Computed values

## hexagonal InGaO3 (P63/mmc), Ge atom occupying a Ga lattice site, 1 in 6
PET-MAD-S 1.6+D3(BJ) (machine-learned potential) results
substitution energy E_sub: 1.09 eV

## Zr2TiSSe5 (Cm), sheet, 2 layers
PBE+D3(BJ) results
mean NN distance: 2.574 Å
thickness between the outermost atoms: 9.259 Å
avg. interlayer spacing: 5.968 Å

## rutile SnO2 (P42/mnm), (100) surface, 9.7 Å film
HSE06@PBE results
theoretical E_gap: 2.92 eV
experimental value: SnO2 (P42/mnm): band gap 3.5 eV (n-type electrode)

## In5P3As2 (I-4m2)
DFT (PBEsol) results
arithmetic mean of the Voigt and Reuss shear moduli: 29.82 GPa
Hill Young's modulus EH: 77.08 GPa
single-crystal elastic constant C11: 108.7 GPa
single-crystal elastic constant C12: 28.32 GPa
single-crystal elastic constant C13: 49.00 GPa

## cubic SnPb3Se4 (Pm-3m)
DFT (PBE) results
volume: 29.5 Å³/atom

## trigonal B3P2Sb (11-20) (P3m1), 6.8 Å film
DFT (PBE) results
ionization energy: 5.05 eV

## orthorhombic MgFeF4 (010) (Cmmm), 6.8 Å film
DFT (PBEsol) results
surface energy γ: 0.57 J/m²

## WC-type WN (11-20), 5.7 Å film
DFT (PBEsol) results
density of states N(E) averaged over approximately EF ± 0.2 eV: 0.335 states/eV per atom

## trigonal Cd3S2Te (P-3m1)
DFT (PBE) results
density of states N(E) averaged over approximately EF ± 0.2 eV: 0.188 states/eV per atom

## orthorhombic InI (010) (Cmcm), 6.2 Å film
SCAN results
ionization energy: 5.11 eV

## rhombohedral GaAs (0001) (R-3m), 13.3 Å film
WC results
theoretical E_gap: 0.00 eV
experimental value: bulk GaAs (F-43m): band gap 1.42 eV (298 K, direct)

## 3R-CaSi2 (R-3m), Sb atom occupying a Si lattice site, under -1.2% of biaxial strain in the (0001) plane, 3.12% Sb
DFT (PBEsol) results
density of states N(E) averaged over approximately EF ± 0.4 eV: 0.260 states/eV per atom

## monoclinic HfSn2GeSi2N8 (Pm)
DFT (PBEsol) results
remark: doubtful
mh* (harmonic average over directions): 1.210 m0

## rhombohedral TiRh (11-20) (R-3m), 8.8 Å film
DFT (PBEsol) results
mean NN distance: 2.552 Å
slab thickness between the outermost nuclei: 7.375 Å
shortest interatomic distance d_min: 2.468 Å

## rhombohedral TlBiSeTe (11-20) (R3m), 4.4 Å film
HSE06@PBE results
theoretical E_gap: 1.78 eV

## YIn3N4 (Pm-3m), C substituting for N (next to 4 In and 2 Y), 1 in 16
DFT-LDA results
remark: doubtful
density of states N(E) averaged over approximately EF ± 0.4 eV: 0.167 states/eV per atom

## HfTaNbC3 (Imm2)
DFT (PBEsol) results
volume: 11.3 Å³/atom

## orthorhombic K2PbPCl (100) (Cmmm), 9.8 Å film
SCAN results
remark: doubtful: it includes the strain energy of another functional's geometry
surface energy γ: 0.13 J/m²

## body-centered tetragonal In
rev-vdW-DF2 results
density of states N(E) averaged over approximately EF ± 0.2 eV: 0.457 states/eV per atom
Fermi-surface average of vF: 14.39 10⁵ m/s

## Cd2YBiO4Br2 (Pm)
PBE0@PBE results
theoretical widest band gap in the vicinity of the Fermi level: 4.695 eV
theoretical highest occupied to lowest unoccupied eigenvalue gap: 4.695 eV

## cubic B4P3N (P-43m)
DFT (PBEsol) results
me*: 0.44 m0

## CaCu5-type YNi5
DFT-LDA results
remark: doubtful: it includes the strain energy of another functional's geometry
heat of formation: -0.32 eV per atom
experimental value: formation enthalpy -204.6 kJ/mol (298 K, experimental value quoted from Pasturel et al.)

## MgGeO3 (C2/m), (100) surface, 18.5 Å film
revPBE results
theoretical Eg^dir: 3.091 eV
experimental value: bulk MgGeO3 (Pbca): optical gap 5.68 eV (polycrystal, 295 K, diffuse reflectance)

## tetragonal CsSrBrCl2 (P4mm)
rev-vdW-DF2 results
heat of formation: -2.43 eV per atom

## rhombohedral Hf2CN (R-3m), neutral C-site vacancy, 32-atom cell, from the pure elements
DFT (PBEsol) results
defect formation energy: 1.75 eV

## tetragonal Y3InP2N2 (P4/mmm)
HSEsol results
theoretical E_gap: 0.00 eV

## TaN, (11-20)-oriented film, about 7 Å thick, with V for the outermost Ta
DFT (PBEsol) results
work function Φ: 4.10 eV

## orthorhombic FeCo3 (110) (Pmmm), 8.0 Å film
DFT (PBEsol) results
work function Φ: 5.17 eV

## C15 ZrMo2 (Fd-3m)
r2SCAN meta-GGA results
unit cell dimension a: 7.596 Å
experimental value: a = 7.589 Å

## HfSe2, Pt atom occupying a Hf lattice site in a sheet, 1 in 12
HSE06 hybrid DFT results
ionization energy: 5.89 eV

## LiCoF4 (P21/c)
r2SCAN meta-GGA results
remark: not the ground state
shortest interatomic distance d_min: 1.821 Å

## monoclinic Ge2SiN4 (010) (P21/m), 4.6 Å film
HSE06@PBE results
electron affinity: 5.25 eV